DFT-r2SCAN run on rhombohedral BiSn2LaO6 (space group #148), +0.5% uniaxial strain along [11-20] (remark: doubtful) finished: hole mass (harmonic mean over directions) = 1.587 m_e
DFT-PBEsol run on khatyrkite (CuAl2), -1.2% biaxial strain in the (100) plane finished: volume = 14.2 Å³/atom; vs experiment: unstrained CuAl2 (I4/mcm): volume 14.96 Å³/atom (diffraction)
PET-OMat-S (machine-learned potential) run on tetragonal Cr2Mo3 (space group #123), +2.4% uniaxial strain along [001], other dimensions held finished: energy relative to the unstrained cell = 10.17 meV/atom, uniaxial stress, positive in tension = 9.324 GPa
r²SCAN+rVV10 run on hexagonal SnWS4 (space group #187) finished: volume = 20.1 Å³/atom
DFT (LDA) run on Zn4NiAgGa2 (space group P4/mmm) (remark: doubtful: it includes the strain energy of another functional's geometry) finished: energy of formation = 0.01 eV/atom
DFT-HSE06 run on rhombohedral NaBrF6 (space group #166) (remark: without LO-TO splitting) finished: top optical phonon = 602 cm-1
DFT-r2SCAN run on tetragonal Os2PO5 (space group #141), -3% uniaxial strain along [001] finished: density of states within about 0.4 eV of the Fermi level = 0.114 states/eV per atom, uniaxial stress, positive in tension = -4.262 GPa
HSE06+D3 run on triclinic AgNCO (space group #2) finished: volume = 15.7 Å³/atom
HSEsol run on monoclinic ordered Zr0.25Ti0.75Si0.75Ge0.25 (space group #6), +3.6% shear strain between [100] and [010] finished: density of states within about 0.2 eV of the Fermi level = 0.254 states/eV per atom
ωB97X run on orthorhombic C2H6Br5SeTa (space group #36) finished: calculated smallest direct gap = 7.626 eV
DFT-PBEsol run on tetragonal CuRh2Hf (space group #123) finished: energy of formation = -0.68 eV/atom
SOGGA11 run on tetragonal W7Ge (space group #139) finished: density of states within about 0.2 eV of the Fermi level = 0.533 states/eV per atom
DFT-HSE06 run on rhombohedral BiMg2SbO6 (space group #148) finished: energy of formation = -1.89 eV/atom
rev-vdW-DF2 run on orthorhombic GeS, +5.4% shear strain between [010] and [001] (remark: doubtful) finished: mean electron mass = 0.26 m_e
MVS run on orthorhombic Al6Au5Ag3 (space group #38), at 10 GPa (remark: doubtful) finished: density of states within about 0.4 eV of the Fermi level = 0.170 states/eV per atom
DFT-r2SCAN run on La2Cu2O5 (space group Pbam), +1.6% biaxial strain in the (100) plane finished: lattice constant a = 5.350 Å, lattice constant b = 10.67 Å, lattice constant c = 3.957 Å, density = 7.129 g/cm³, mean distance to the nearest neighbour = 2.035 Å, shortest distance from Cu to its first shell of neighbours = 1.890 Å; vs experiment: La2Cu2O5 (Pbam): a = 5.549, b = 10.477, c = 3.88 Å (diffraction, on the paper's own axes)
RPA@r²SCAN run on trigonal AlB2NSb2 (space group #156) finished: energy of formation = -0.07 eV/atom
DFT-HSE06 run on rhombohedral Hg5Cd2S7 (space group #160) finished: calculated smallest direct gap = 0.759 eV
rev-vdW-DF2 run on trigonal WPbS2Se2 (space group #164) finished: energy of formation = -0.12 eV/atom
DFT-r2SCAN run on tetragonal Cu2CsP (space group #141) finished: mean electron mass = 0.41 m_e
MEAM (force field) run on monoclinic Cu11Co (space group #12), +4.5% biaxial strain in the (010) plane, other dimensions held finished: energy relative to the unstrained cell = 43.49 meV/atom, mean in-plane stress, positive in tension = 11.66 GPa
PET-OMat-S (machine-learned potential) run on tetragonal Al5Cu2Ni2Pt (space group #99) finished: shear modulus (Hill average) = 35.72 GPa, Young's modulus (Hill average) = 98.89 GPa, elastic constant C11 = 149.4 GPa, elastic constant C12 = 133.0 GPa, elastic constant C13 = 140.7 GPa, elastic constant C33 = 161.9 GPa
PET-OMat-S (machine-learned potential) run on orthorhombic InZn2La (space group #51) finished: lowest optical phonon at the zone centre (negative if imaginary) = 44.62 cm⁻¹
MACE-MPA-0 (machine-learned potential) run on trigonal Mg2SrP2O8 (space group #147) finished: volume = 14.8 Å³/atom